Relaxed structures from a DFT study of As on O's site in SrBi2Ta2O9 (Cmc21)

They can include metastable forms and reference structures, such as a clean host or a free molecule. Learned potentials proposed many of the starting structures, and made any amorphous part.

A periodic cell (AsBi36O161Sr18Ta36, atomic moments summing to 0.6 μB), relaxed in r2SCAN with forces of up to 0.13 eV/Å left:
252
Lattice="12.5713 8.3291 0 12.5713 -8.3291 0 0 0 -16.6749" pbc="T T T"
Bi 5.176 1.531 -16.502
Bi 20.058 1.555 -16.353
Bi 7.604 -1.255 -16.334
Bi 17.604 -1.226 -16.311
Bi 7.576 4.37 -16.297
Bi 17.616 4.362 -16.305
O 10.458 -2.706 -15.513
O 14.691 -2.708 -15.525
O 1.992 0.075 -15.537
O 22.934 0.074 -15.512
O 10.428 2.845 -15.52
O 14.655 2.849 -15.521
O 10.788 -5.519 -15.404
O 14.277 -5.51 -15.399
O 14.266 0.049 -15.412
O 10.889 0.056 -15.415
O 10.814 5.599 -15.413
O 14.255 5.605 -15.409
O 6.362 0.085 -15.201
O 6.338 2.878 -15.181
O 6.39 -2.735 -15.141
O 18.895 -2.623 -15.138
O 18.849 0.113 -15.131
O 18.811 2.86 -15.122
O 12.445 -7.215 -14.152
O 8.64 -0.983 -14.154
Ta 14.357 -6.949 -14.068
O 12.569 -1.625 -14.098
O 16.521 -1.001 -14.124
O 12.535 3.943 -14.093
O 8.595 4.549 -14.107
O 16.513 4.508 -14.136
Sr 12.509 -4.114 -14.023
Ta 10.485 -1.36 -14.019
Ta 14.678 -1.374 -14.023
Sr 12.574 1.411 -13.997
Ta 22.912 1.404 -14.008
O 21.081 1.728 -14.042
Ta 10.445 4.165 -14.012
Ta 14.671 4.181 -14.025
Sr 12.507 6.887 -13.995
Bi 17.584 1.245 -13.556
As 4.285 1.333 -13.646
Bi 7.519 -4.315 -13.546
Bi 17.643 -4.347 -13.494
Bi 5.072 -1.502 -13.497
Bi 20.127 -1.507 -13.524
Bi 7.577 1.204 -13.525
O 14.674 -2.856 -12.752
O 10.45 -2.844 -12.744
O 1.821 -0.075 -12.721
O 23.018 -0.07 -12.737
O 10.434 2.692 -12.739
O 14.657 2.702 -12.749
O 10.852 -5.61 -12.638
O 14.182 -5.604 -12.649
O 10.88 -0.051 -12.622
O 14.267 -0.053 -12.628
O 10.82 5.496 -12.612
O 14.25 5.492 -12.627
O 18.864 -0.047 -12.356
O 6.36 -2.887 -12.269
O 18.882 -2.778 -12.263
O 6.433 -0.184 -12.299
O 18.802 2.715 -12.331
O 6.499 2.836 -12.224
O 16.504 -4.553 -11.356
O 3.929 -1.649 -11.45
O 16.519 1.032 -11.351
O 8.621 -4.555 -11.331
Ta 14.65 -4.185 -11.254
O 12.555 -3.91 -11.305
O 21.161 -1.683 -11.321
O 8.642 0.983 -11.328
O 12.562 1.641 -11.297
Ta 14.64 6.939 -11.26
Sr 12.529 -6.975 -11.18
Ta 10.461 -4.17 -11.233
Sr 12.574 -1.392 -11.21
Ta 23.019 -1.396 -11.218
Ta 10.477 1.381 -11.221
Ta 14.676 1.381 -11.24
Sr 12.552 4.168 -11.2
O 12.518 7.126 -11.242
Bi 17.633 -1.223 -10.774
Bi 20.108 1.562 -10.783
Bi 17.635 4.318 -10.774
Bi 7.564 4.355 -10.789
Bi 7.603 -1.264 -10.734
Bi 5.113 1.584 -10.706
O 10.426 -2.685 -9.963
O 14.683 -2.712 -9.968
O 2.088 0.068 -9.964
O 23.023 0.1 -9.961
O 10.431 2.861 -9.951
O 14.69 2.854 -9.96
O 14.258 -5.507 -9.862
O 14.276 0.052 -9.851
O 14.297 5.606 -9.858
O 10.871 -5.487 -9.839
O 10.878 0.056 -9.831
O 10.794 5.602 -9.822
O 18.882 0.094 -9.573
O 18.84 2.875 -9.581
O 6.29 -2.68 -9.544
O 18.827 -2.698 -9.529
O 6.327 0.074 -9.538
O 6.367 2.897 -9.504
O 3.957 1.753 -8.615
O 21.184 1.786 -8.557
O 12.571 -7.179 -8.52
Ta 10.458 -6.92 -8.452
Ta 14.672 -6.93 -8.472
O 12.582 -1.64 -8.535
Ta 14.679 -1.378 -8.465
O 8.643 -0.99 -8.452
O 16.526 -1.009 -8.546
O 12.574 3.941 -8.537
Ta 14.681 4.188 -8.463
O 16.526 4.561 -8.524
Sr 12.582 -4.159 -8.431
Ta 10.487 -1.372 -8.444
Sr 12.586 1.412 -8.434
Ta 10.452 4.178 -8.433
O 8.617 4.556 -8.393
Sr 12.57 6.944 -8.444
Bi 7.54 -4.347 -7.976
Bi 17.635 -4.314 -7.983
Bi 5.033 -1.565 -7.988
Bi 20.131 -1.581 -7.983
Bi 7.577 1.208 -7.969
Bi 17.595 1.187 -7.983
O 10.488 -2.859 -7.184
O 14.692 -2.851 -7.181
O 2.126 -0.067 -7.186
O 23.018 -0.077 -7.19
O 10.483 2.682 -7.18
O 14.686 2.707 -7.185
O 10.873 -5.605 -7.064
O 14.296 -5.602 -7.075
O 10.916 -0.053 -7.055
O 14.272 -0.051 -7.073
O 10.907 5.502 -7.053
O 14.268 5.512 -7.069
O 6.303 -2.855 -6.774
O 18.839 -2.86 -6.77
O 6.275 -0.083 -6.774
O 18.873 -0.098 -6.781
O 6.306 2.682 -6.771
O 18.831 2.687 -6.795
O 16.533 -4.55 -5.758
O 8.62 -4.535 -5.793
O 3.949 -1.768 -5.765
O 21.2 -1.78 -5.789
O 8.641 0.989 -5.761
O 16.525 0.998 -5.794
Sr 12.579 -6.939 -5.658
Ta 10.468 -4.174 -5.682
Ta 14.687 -4.178 -5.679
O 12.581 -3.935 -5.739
Sr 12.59 -1.41 -5.659
Ta 10.489 1.369 -5.675
Ta 14.678 1.381 -5.688
O 12.592 1.639 -5.735
Sr 12.583 4.157 -5.658
Ta 10.475 6.926 -5.687
Ta 14.671 6.934 -5.681
O 12.573 7.206 -5.748
Bi 7.545 -1.225 -5.241
Bi 17.604 -1.22 -5.21
Bi 5.044 1.564 -5.221
Bi 20.089 1.562 -5.202
Bi 7.554 4.336 -5.218
Bi 17.583 4.347 -5.213
O 10.452 -2.701 -4.404
O 14.703 -2.697 -4.406
O 2.111 0.085 -4.405
O 23.014 0.077 -4.408
O 10.468 2.852 -4.406
O 14.71 2.859 -4.407
O 10.863 -5.5 -4.296
O 14.283 -5.501 -4.284
O 10.899 0.052 -4.286
O 14.283 0.055 -4.288
O 10.879 5.61 -4.292
O 14.264 5.615 -4.29
O 6.294 -2.68 -4.019
O 18.842 -2.7 -4.016
O 6.287 0.079 -4.02
O 18.857 0.094 -4.01
O 6.314 2.858 -4.021
O 18.822 2.875 -4.013
O 12.553 -7.17 -2.969
O 12.577 -1.642 -2.989
O 8.637 -0.985 -2.995
O 16.525 -1.01 -2.978
O 3.954 1.757 -2.963
O 21.171 1.779 -3.012
O 12.583 3.933 -2.976
O 8.623 4.551 -3.01
O 16.516 4.586 -3.011
Ta 10.449 -6.924 -2.92
Ta 14.679 -6.926 -2.901
Sr 12.564 -4.163 -2.885
Ta 10.486 -1.372 -2.904
Ta 14.671 -1.367 -2.909
Sr 12.581 1.411 -2.883
Ta 10.47 4.187 -2.906
Ta 14.671 4.182 -2.905
Sr 12.564 6.96 -2.883
Bi 17.627 -4.312 -2.466
Bi 5.042 -1.553 -2.464
Bi 7.606 1.193 -2.495
Bi 7.522 -4.334 -2.437
Bi 20.121 -1.566 -2.417
Bi 17.577 1.202 -2.424
O 14.652 -2.853 -1.626
O 10.472 -2.836 -1.617
O 2.075 -0.08 -1.629
O 23.021 -0.049 -1.622
O 10.476 2.711 -1.63
O 14.696 2.704 -1.634
O 10.84 -5.584 -1.527
O 14.25 -5.607 -1.507
O 14.26 -0.052 -1.513
O 10.904 -0.049 -1.52
O 10.858 5.508 -1.521
O 14.266 5.505 -1.504
O 6.298 -0.055 -1.261
O 6.356 2.699 -1.291
O 18.837 -2.864 -1.239
O 6.296 -2.836 -1.25
O 18.876 -0.07 -1.218
O 18.817 2.699 -1.23
O 16.518 -4.549 -0.273
O 21.175 -1.75 -0.285
O 8.645 0.991 -0.284
Sr 12.503 -6.954 -0.18
O 8.593 -4.509 -0.245
O 12.557 -3.955 -0.158
O 3.946 -1.705 -0.192
O 16.514 1.013 -0.234
O 12.573 1.647 -0.2
O 12.52 7.176 -0.191
Ta 10.442 -4.176 -0.129
Ta 14.687 -4.171 -0.146
Sr 12.573 -1.414 -0.108
Ta 23.029 -1.389 -0.125
Ta 10.48 1.376 -0.133
Ta 14.665 1.379 -0.125
Sr 12.55 4.165 -0.102
Ta 14.671 6.923 -0.13

A periodic cell (AsBi36O161Sr18Ta36, charge +2, atomic moments summing to 0.7 μB), relaxed in r2SCAN:
252
Lattice="12.5713 8.3291 0 12.5713 -8.3291 0 0 0 -16.6749" pbc="T T T"
Bi 7.61 -1.258 -16.354
Bi 20.058 1.544 -16.363
Bi 17.57 -1.199 -16.277
Bi 17.626 4.322 -16.329
Bi 7.616 4.548 -16.314
O 10.428 -2.712 -15.497
O 14.7 -2.72 -15.512
O 1.947 0.04 -15.532
O 22.963 0.067 -15.505
O 10.448 2.844 -15.52
O 14.708 2.838 -15.508
O 10.816 -5.535 -15.389
O 14.313 -5.528 -15.39
O 10.905 0.046 -15.409
O 14.282 0.035 -15.402
O 10.88 5.587 -15.399
O 14.262 5.587 -15.421
O 6.303 0.032 -15.286
O 6.362 -2.749 -15.113
O 18.861 0.088 -15.112
O 18.815 2.846 -15.122
O 18.833 -2.702 -15.048
O 5.571 2.474 -14.862
O 12.5 -7.213 -14.081
Ta 14.375 -6.979 -14.061
O 12.573 -1.641 -14.086
O 16.533 -1.033 -14.104
O 8.642 -0.913 -14.115
O 12.579 3.929 -14.079
O 8.625 4.581 -14.114
O 16.526 4.567 -14.103
Sr 12.531 -4.127 -14.011
Ta 10.499 -1.362 -14.011
Ta 14.677 -1.379 -14.011
Sr 12.588 1.406 -13.999
Ta 22.908 1.404 -14.006
O 21.083 1.709 -14.035
Ta 10.464 4.171 -14.012
Ta 14.671 4.174 -14.014
Sr 12.544 6.876 -13.987
As 4.419 1.53 -13.777
Bi 5.049 -1.633 -13.556
Bi 7.52 -4.326 -13.545
Bi 20.164 -1.447 -13.475
Bi 7.655 1.156 -13.47
Bi 17.602 1.249 -13.523
Bi 17.611 -4.073 -13.262
O 2.104 -0.057 -12.757
O 10.454 2.69 -12.752
O 14.702 -2.864 -12.742
O 10.45 -2.843 -12.736
O 23.026 -0.075 -12.749
O 14.684 2.699 -12.738
O 10.842 -5.613 -12.636
O 14.279 -5.616 -12.639
O 10.907 -0.053 -12.623
O 14.276 -0.054 -12.618
O 10.861 5.492 -12.609
O 14.275 5.507 -12.63
O 6.335 -0.108 -12.356
O 6.33 -2.875 -12.317
O 18.893 -0.018 -12.32
O 18.813 2.722 -12.326
O 18.912 -2.702 -12.207
O 6.474 2.91 -12.205
O 3.961 -1.746 -11.386
O 8.65 0.993 -11.434
O 8.61 -4.527 -11.318
O 12.572 -3.935 -11.331
O 21.203 -1.668 -11.347
O 16.534 1.036 -11.32
O 12.556 1.644 -11.296
O 12.58 7.192 -11.331
Sr 12.543 -6.943 -11.163
O 16.534 -4.438 -11.232
Ta 10.45 -4.173 -11.232
Ta 14.634 -4.173 -11.224
Ta 2.116 -1.396 -11.237
Sr 12.572 -1.399 -11.199
Ta 10.516 1.389 -11.225
Ta 14.691 1.376 -11.23
Sr 12.582 4.167 -11.209
Ta 10.493 6.938 -11.224
Bi 7.555 -1.239 -10.725
Bi 17.626 -1.187 -10.69
Bi 5.111 1.646 -10.716
Bi 20.109 1.579 -10.75
Bi 17.605 4.329 -10.744
Bi 7.609 4.359 -10.697
O 10.469 -2.696 -9.962
O 14.63 -2.695 -9.956
O 2.116 0.081 -9.966
O 23.067 0.092 -9.958
O 10.415 2.867 -9.961
O 14.686 2.858 -9.962
O 14.286 5.615 -9.851
O 10.871 -5.489 -9.841
O 14.269 -5.503 -9.847
O 10.852 0.06 -9.836
O 14.273 0.059 -9.842
O 10.859 5.612 -9.838
O 6.297 -2.677 -9.553
O 6.314 0.106 -9.552
O 18.851 -2.674 -9.501
O 18.894 0.115 -9.529
O 6.398 2.908 -9.465
O 18.837 2.88 -9.55
O 3.965 1.783 -8.571
O 12.583 -7.17 -8.512
O 12.568 -1.618 -8.515
O 8.623 -1.023 -8.525
O 16.52 -1.014 -8.545
Ta 2.12 1.402 -8.452
O 21.196 1.778 -8.547
O 12.577 3.925 -8.537
Ta 14.679 4.182 -8.453
O 16.526 4.556 -8.546
Ta 10.469 -6.924 -8.444
Sr 12.572 -4.156 -8.413
Ta 10.474 -1.38 -8.442
Ta 14.668 -1.377 -8.449
Sr 12.579 1.399 -8.421
Ta 10.483 4.181 -8.432
O 8.642 4.579 -8.443
Sr 12.583 6.961 -8.426
Bi 7.553 -4.339 -7.975
Bi 17.629 -4.305 -7.959
Bi 5.032 -1.552 -7.974
Bi 7.564 1.225 -7.96
Bi 17.604 1.219 -7.951
Bi 20.14 -1.559 -7.938
O 10.466 -2.859 -7.174
O 14.679 -2.851 -7.173
O 2.134 -0.074 -7.181
O 23.027 -0.079 -7.18
O 10.477 2.69 -7.181
O 14.695 2.704 -7.179
O 10.876 -5.605 -7.06
O 14.29 -5.603 -7.062
O 10.878 -0.055 -7.058
O 14.273 -0.05 -7.062
O 10.912 5.504 -7.054
O 14.272 5.505 -7.064
O 6.305 -2.862 -6.784
O 6.275 -0.079 -6.773
O 18.87 -0.087 -6.753
O 18.84 2.698 -6.774
O 18.848 -2.858 -6.744
O 6.31 2.682 -6.75
O 8.618 -4.556 -5.778
O 16.534 -4.54 -5.759
O 3.961 -1.771 -5.769
O 21.206 -1.785 -5.765
O 16.529 1.003 -5.768
Sr 12.576 -6.944 -5.652
Ta 10.468 -4.184 -5.669
Ta 14.688 -4.182 -5.67
O 12.573 -3.94 -5.726
Sr 12.578 -1.411 -5.653
O 8.632 0.992 -5.748
Ta 10.485 1.369 -5.669
Ta 14.678 1.371 -5.678
O 12.585 1.631 -5.74
Ta 10.482 6.922 -5.675
Ta 14.682 6.929 -5.673
O 12.58 7.197 -5.734
Sr 12.585 4.151 -5.648
Bi 7.572 -1.214 -5.234
Bi 17.606 -1.229 -5.205
Bi 5.06 1.56 -5.214
Bi 20.113 1.56 -5.194
Bi 7.557 4.324 -5.19
Bi 17.608 4.316 -5.237
O 10.451 -2.711 -4.392
O 14.697 -2.703 -4.396
O 2.117 0.075 -4.389
O 23.015 0.064 -4.391
O 10.469 2.847 -4.4
O 14.7 2.85 -4.398
O 10.855 -5.514 -4.285
O 14.284 -5.512 -4.274
O 10.892 0.048 -4.285
O 14.278 0.05 -4.284
O 10.883 5.595 -4.286
O 14.279 5.604 -4.286
O 6.321 -2.705 -4.026
O 18.863 -2.675 -4.003
O 6.298 0.075 -4.027
O 18.881 0.062 -3.975
O 6.325 2.841 -3.99
O 18.827 2.855 -4.005
O 12.571 -1.642 -2.982
O 8.641 -0.982 -3.011
O 16.525 -1.011 -2.975
O 21.166 1.772 -3.004
O 12.592 3.927 -2.953
O 8.621 4.532 -3.001
O 16.529 4.566 -3.006
O 12.537 -7.197 -2.942
Ta 14.672 -6.93 -2.891
Sr 12.556 -4.164 -2.882
Ta 10.491 -1.377 -2.896
Ta 14.672 -1.372 -2.903
Sr 12.579 1.401 -2.877
Ta 23.019 1.392 -2.903
O 3.953 1.742 -2.891
Ta 10.467 4.176 -2.901
Ta 14.678 4.166 -2.905
Sr 12.571 6.94 -2.893
Bi 5.049 -1.626 -2.527
Bi 20.085 -1.543 -2.484
Bi 7.614 1.2 -2.497
Bi 7.536 -4.362 -2.432
Bi 17.613 -4.372 -2.382
Bi 17.572 1.182 -2.422
O 10.462 -2.846 -1.603
O 14.637 -2.847 -1.613
O 2.065 -0.077 -1.608
O 22.939 -0.075 -1.601
O 10.474 2.696 -1.623
O 14.722 2.7 -1.618
O 10.836 -5.6 -1.513
O 14.223 -5.609 -1.506
O 10.908 -0.056 -1.513
O 14.266 -0.054 -1.511
O 10.846 5.494 -1.512
O 14.279 5.504 -1.504
O 6.336 -0.138 -1.317
O 6.285 -2.88 -1.243
O 18.868 -2.866 -1.226
O 18.876 -0.085 -1.209
O 6.308 2.601 -1.21
O 18.813 2.684 -1.215
O 16.497 -4.566 -0.33
O 8.653 0.943 -0.26
Sr 12.516 -6.955 -0.177
O 8.599 -4.547 -0.224
O 3.965 -1.667 -0.172
O 16.524 0.963 -0.217
O 12.595 1.634 -0.183
O 12.491 7.164 -0.207
Ta 10.446 -4.182 -0.115
Ta 14.682 -4.176 -0.142
O 12.551 -3.964 -0.135
O 21.183 -1.903 -0.125
Sr 12.581 -1.418 -0.106
Ta 10.48 1.367 -0.124
Ta 14.669 1.369 -0.118
Sr 12.567 4.144 -0.107
Ta 10.504 6.928 -0.114
Ta 14.688 6.9 -0.135
Bi 5.026 1.245 -0.018

A periodic cell (AsBi36O161Sr18Ta36, charge +5), relaxed in r2SCAN with forces of up to 0.11 eV/Å left:
252
Lattice="12.5713 8.3291 0 12.5713 -8.3291 0 0 0 -16.6749" pbc="T T T"
Bi 17.586 -1.046 -16.475
Bi 7.341 -1.147 -16.436
Bi 20.044 1.643 -16.368
Bi 7.53 4.521 -16.354
Bi 17.551 4.403 -16.253
O 10.468 -2.714 -15.485
O 14.744 -2.727 -15.507
O 2.211 0.063 -15.499
O 23.004 0.066 -15.475
O 10.493 2.844 -15.507
O 14.725 2.862 -15.508
O 10.831 -5.538 -15.388
O 14.553 -5.536 -15.389
O 10.838 0.045 -15.403
O 14.431 0.039 -15.38
O 10.898 5.587 -15.399
O 14.273 5.602 -15.406
O 5.457 2.894 -15.347
O 18.788 -2.624 -15.135
O 6.231 -2.545 -15.122
O 18.83 0.147 -15.149
O 18.803 2.909 -15.081
O 6.055 0.34 -14.852
As 5.027 1.667 -14.189
O 8.612 4.583 -14.196
O 12.654 -7.191 -14.095
O 12.61 -1.606 -14.108
O 16.535 4.568 -14.124
Ta 14.504 -6.986 -14.026
Sr 12.587 -4.143 -13.988
Ta 10.487 -1.379 -14.018
Ta 14.648 -1.36 -14.007
O 8.614 -1.027 -14.018
Sr 12.585 1.403 -14.019
Ta 22.915 1.424 -14.003
O 21.104 1.743 -13.993
O 12.592 3.93 -14.046
Ta 10.44 4.168 -14.015
Ta 14.663 4.177 -14.003
Sr 12.547 6.885 -13.987
O 16.593 -1.35 -13.941
Bi 17.33 -3.51 -13.651
Bi 7.575 -4.303 -13.465
Bi 20.191 -1.452 -13.479
Bi 17.667 1.294 -13.526
Bi 5.011 -1.625 -13.403
Bi 7.886 0.984 -13.321
O 5.961 2.367 -12.866
O 14.629 -2.887 -12.752
O 10.526 -2.846 -12.738
O 2.25 -0.078 -12.749
O 23.057 -0.063 -12.747
O 10.402 2.687 -12.741
O 14.718 2.702 -12.728
O 10.901 -5.625 -12.642
O 14.429 -5.641 -12.63
O 10.882 -0.046 -12.634
O 14.335 -0.047 -12.61
O 10.856 5.492 -12.624
O 14.313 5.515 -12.613
O 18.851 -2.766 -12.373
O 6.301 -2.93 -12.267
O 18.927 -0.023 -12.318
O 18.856 2.695 -12.322
O 6.404 -0.21 -12.249
O 8.65 -4.534 -11.395
O 21.205 -1.74 -11.365
O 16.582 -4.382 -11.301
O 12.573 -3.979 -11.309
O 8.667 0.965 -11.259
O 12.574 1.637 -11.331
O 12.593 7.208 -11.348
Sr 12.575 -6.915 -11.161
Ta 10.518 -4.166 -11.229
Ta 14.74 -4.167 -11.212
O 3.97 -1.79 -11.226
Ta 2.12 -1.394 -11.211
Sr 12.595 -1.416 -11.2
O 16.565 1.054 -11.237
Ta 10.572 1.389 -11.202
Ta 14.722 1.394 -11.216
Sr 12.592 4.171 -11.222
Ta 10.517 6.946 -11.232
Bi 7.566 -1.303 -10.669
Bi 17.597 -1.146 -10.697
Bi 20.142 1.572 -10.739
Bi 17.572 4.304 -10.684
Bi 7.624 4.425 -10.668
Bi 5.001 1.526 -10.602
O 14.655 -2.673 -9.963
O 2.11 0.094 -9.964
O 10.496 2.863 -9.963
O 14.663 2.874 -9.95
O 10.47 -2.699 -9.947
O 23.057 0.085 -9.948
O 10.904 5.629 -9.854
O 10.853 -5.501 -9.836
O 14.318 -5.489 -9.839
O 10.906 0.052 -9.827
O 14.266 0.074 -9.84
O 14.257 5.619 -9.827
O 6.343 2.879 -9.645
O 6.283 -2.71 -9.496
O 18.882 -2.634 -9.546
O 6.274 0.057 -9.493
O 18.903 0.12 -9.52
O 18.867 2.871 -9.531
O 8.644 4.568 -8.666
O 16.535 -0.993 -8.566
O 3.98 1.742 -8.58
O 12.605 -7.153 -8.516
O 12.585 -1.617 -8.5
Ta 14.675 -1.353 -8.452
O 8.64 -0.993 -8.474
O 21.185 1.763 -8.508
O 12.556 3.94 -8.505
O 16.526 4.542 -8.517
Ta 10.456 -6.908 -8.437
Ta 14.662 -6.918 -8.436
Sr 12.589 -4.145 -8.425
Ta 10.499 -1.366 -8.43
Sr 12.598 1.407 -8.403
Ta 10.521 4.192 -8.445
Ta 14.677 4.202 -8.439
Sr 12.573 6.978 -8.41
Bi 7.558 -4.298 -7.954
Bi 17.639 -4.264 -7.986
Bi 5.033 -1.529 -7.952
Bi 20.144 -1.474 -7.959
Bi 7.614 1.2 -7.981
Bi 17.618 1.276 -7.979
O 10.483 -2.838 -7.154
O 14.692 -2.837 -7.179
O 2.139 -0.07 -7.175
O 23.053 -0.054 -7.164
O 10.439 2.723 -7.179
O 14.678 2.715 -7.173
O 10.882 -5.586 -7.062
O 14.306 -5.594 -7.054
O 10.894 -0.028 -7.056
O 14.297 -0.035 -7.053
O 10.846 5.518 -7.062
O 14.272 5.517 -7.051
O 6.328 2.696 -6.852
O 18.884 -2.84 -6.799
O 18.885 -0.046 -6.774
O 18.843 2.733 -6.762
O 6.32 -2.829 -6.75
O 6.282 -0.044 -6.743
O 8.626 -4.544 -5.76
O 16.556 -4.494 -5.816
O 21.197 -1.733 -5.768
O 8.625 1.015 -5.789
O 16.547 1.021 -5.754
Sr 12.568 -6.924 -5.658
Ta 10.481 -4.165 -5.662
Ta 14.702 -4.145 -5.68
O 12.587 -3.924 -5.713
O 3.962 -1.763 -5.736
Ta 2.113 -1.385 -5.665
Ta 23.056 -1.374 -5.659
Ta 10.48 1.392 -5.667
Ta 14.691 1.401 -5.671
O 12.58 1.645 -5.718
O 12.571 7.204 -5.733
Sr 12.579 -1.38 -5.647
Sr 12.574 4.174 -5.639
Bi 5.116 1.588 -5.324
Bi 7.638 4.385 -5.261
Bi 7.571 -1.184 -5.184
Bi 17.61 -1.133 -5.226
Bi 20.145 1.621 -5.206
Bi 17.607 4.36 -5.234
O 10.437 -2.708 -4.364
O 14.708 -2.692 -4.387
O 2.122 0.09 -4.385
O 23 0.084 -4.368
O 10.451 2.867 -4.391
O 14.73 2.877 -4.394
O 10.869 -5.505 -4.28
O 14.326 -5.493 -4.278
O 10.831 0.066 -4.278
O 14.301 0.075 -4.279
O 10.875 5.614 -4.285
O 14.276 5.625 -4.278
O 18.946 -2.614 -4.052
O 6.332 2.927 -4.114
O 6.308 -2.684 -3.991
O 6.293 0.137 -4.008
O 18.895 0.114 -3.985
O 18.846 2.892 -3.993
O 12.553 -7.185 -2.962
O 12.554 -1.573 -3.01
O 16.545 -1.042 -2.954
O 21.174 1.821 -2.979
O 12.589 3.939 -2.979
O 8.632 4.577 -2.998
O 16.528 4.616 -2.95
Ta 10.44 -6.908 -2.885
Ta 14.6 -6.91 -2.908
Sr 12.557 -4.112 -2.907
Ta 10.478 -1.353 -2.885
Ta 14.681 -1.335 -2.904
O 8.617 -0.979 -2.929
Sr 12.57 1.409 -2.878
Ta 10.479 4.195 -2.89
Ta 14.667 4.203 -2.901
Sr 12.564 6.955 -2.877
O 3.924 1.78 -2.756
Bi 17.652 -4.085 -2.673
Bi 4.983 -1.6 -2.504
Bi 20.163 -1.472 -2.51
Bi 7.565 1.277 -2.5
Bi 17.617 1.315 -2.483
Bi 7.546 -4.275 -2.444
O 10.535 -2.825 -1.571
O 14.529 -2.789 -1.605
O 2.071 -0.05 -1.593
O 22.979 -0.045 -1.576
O 10.516 2.726 -1.601
O 14.696 2.73 -1.613
O 10.871 -5.572 -1.502
O 14.17 -5.608 -1.495
O 10.891 -0.024 -1.497
O 14.287 -0.024 -1.508
O 10.887 5.53 -1.507
O 14.238 5.52 -1.503
O 6.231 2.79 -1.437
O 18.847 -2.742 -1.302
O 6.188 0.045 -1.251
O 6.354 -2.728 -1.203
O 18.923 0.014 -1.245
O 18.821 2.767 -1.241
O 16.447 -4.464 -0.615
Bi 4.6 1.727 -0.562
O 3.943 -1.769 -0.276
O 16.555 1.032 -0.27
O 8.603 1.062 -0.259
O 8.602 -4.486 -0.214
Ta 14.62 -4.135 -0.158
Sr 12.526 -6.942 -0.139
Ta 10.445 -4.171 -0.108
O 12.595 -3.981 -0.054
O 21.197 -1.905 -0.149
Sr 12.581 -1.381 -0.12
Ta 10.436 1.376 -0.121
Ta 14.68 1.411 -0.136
O 12.628 1.592 -0.123
Sr 12.565 4.135 -0.096
Ta 10.501 6.925 -0.094
Ta 14.68 6.919 -0.124
O 12.543 7.21 -0.14
